GeSiO₄ [Cmmm, orthorhombic], biaxial ε∥ = -3%, (001) plane; rigid-ion Morse (force field); energy relative to the unstrained structure 26.54 meV per atom; half-trace of the in-plane stress tensor (compression negative) -16.93 GPa
Ca₃Si₅ [P-62m, hexagonal]; PET-OMAD-S (machine-learned potential); lowest zone-center optical phonon frequency (negative if imaginary) 127.2 cm^-1
VAl₂F₄ [I4/mmm, tetragonal]; r²SCAN (remark: without LO-TO splitting); highest phonon wavenumber at q = 0 (without LO–TO splitting) 657 cm^-1
Lu₃GaN [Pm-3m, cubic]; SevenNet-0 (machine-learned potential); Hill shear modulus 40.22 GPa; E_VRH 105.1 GPa; elastic tensor component C11 180.8 GPa; elastic tensor component C12 45.76 GPa; elastic tensor component C44 28.05 GPa; Voigt-Reuss-Hill Poisson ratio ν_VRH 0.307
Rb₂CuBi [Cmcm, orthorhombic]; PET-OMat-S (machine-learned potential) (remark: without LO-TO splitting); highest phonon wavenumber at q = 0 (without LO–TO splitting) 202 cm^-1
ScNiSi [P-62m, hexagonal]; PET-OMat-S (machine-learned potential); Hill shear modulus 71.36 GPa; E_VRH 181.5 GPa; elastic tensor component C11 218.7 GPa; elastic tensor component C12 67.35 GPa; elastic tensor component C13 107.5 GPa; elastic tensor component C33 191.7 GPa
BaAuSiGe₂ [I4mm, tetragonal]; HSE; E_f -0.43 eV/atom
Nb₄InC₂Te [P-6m2, hexagonal]; SevenNet-l3i5 (machine-learned potential) (remark: without LO-TO splitting); highest phonon wavenumber at q = 0 (without LO–TO splitting) 524 cm^-1
CaLa₃ [P-6m2, hexagonal]; r²SCAN; density of states within about 0.2 eV of the Fermi energy 1.730 states/eV per atom; direction-averaged Drude plasma frequency 2.799 eV; in-plane Drude plasma frequency 3.074 eV; ħω_p,c 2.146 eV; ⟨ρλ⟩ (orientational average) 16.84 10⁻¹⁶ Ω m²; ρλ perpendicular to the c-axis 14.58 10⁻¹⁶ Ω m²
Sn₃Pb₃Si₂ [P3m1, trigonal], biaxial ε∥ = -0.5%, (0001) plane; HSE; density of states within about 0.2 eV of the Fermi energy 0.165 states/eV per atom; energy relative to the unstrained structure 0.538 meV per atom; half-trace of the in-plane stress tensor (compression negative) -0.479 GPa
MgCdSi2P4 [I-4]; BEEF-vdW; E_f -0.33 eV/atom
Al₂SiTe [I-42d, tetragonal], under +2.25% shear between [001] and [100]; HSE; lowest zone-center optical phonon frequency (negative if imaginary) 80.02 cm^-1
MoW₃N₄ [Amm2, orthorhombic]; HSE03+SOC; computed energy gap 0.00 eV
Nb₃MoS₈ [R3m, rhombohedral]; HSE06+D3(BJ); density of states within about 0.4 eV of the Fermi energy 0.440 states/eV per atom
Ruddlesden-Popper Sr₂TiO₄ [I4/mmm, tetragonal], under +4.5% shear between [100] and [001]; r²SCAN (remark: without LO-TO splitting); highest phonon wavenumber at q = 0 (without LO–TO splitting) 565 cm^-1; vs observed: unstrained Sr2TiO4 (I4/mmm): highest zone-centre phonon = 578 cm⁻¹ (powder, Raman)
ScBiO₂I₂ [P4mm, tetragonal]; r²SCAN+D3(BJ); density 6.570 g/cm3; nearest-neighbor distance averaged over all atoms 2.554 Å; unit-cell parameter a 3.838 Å; c 9.262 Å; Sc-site bond length averaged over the 4 nearest neighbours 2.136 Å